DFT results

Ge7Se6Te (C2/m) (at 6 GPa) was studied in DFT (PBEsol), where its theoretical VBM–CBM gap equals 0.00 eV.
As measured, Ni3Al (Pm-3m) has a bulk modulus of 173.9 GPa (single crystal). trinickel aluminide (Cmmm, No. 65) was studied in HSE06 hybrid DFT, where its bulk elastic modulus equals 192 GPa.